Simulation summary

rock-salt scandium arsenide [Fm-3m, cubic], +1.2% biaxial strain parallel to (001)
functional: r2SCAN
resistivity ρ at 300 K: 19.6 μΩ·cm
measured: unstrained ScAs (Fm-3m): resistivity 219 μΩ cm (powder, 300 K, four-lead)

NaCl-type tin arsenide
functional: PBEsol
resistivity ρ at 300 K: 7.5 μΩ·cm
measured: resistivity 50 μΩ cm (298 K)

hexagonal TiMo2CN2 [P-6m2, hexagonal]
functional: PBEsol
resistivity ρ at 300 K: 27.0 μΩ·cm

Cu [Fm-3m], +1.6% biaxial strain in the (001) plane
functional: PBEsol
resistivity ρ at 300 K: 1.7 μΩ·cm
measured: unstrained Cu (Fm-3m): resistivity 1.72 μΩ cm (bulk)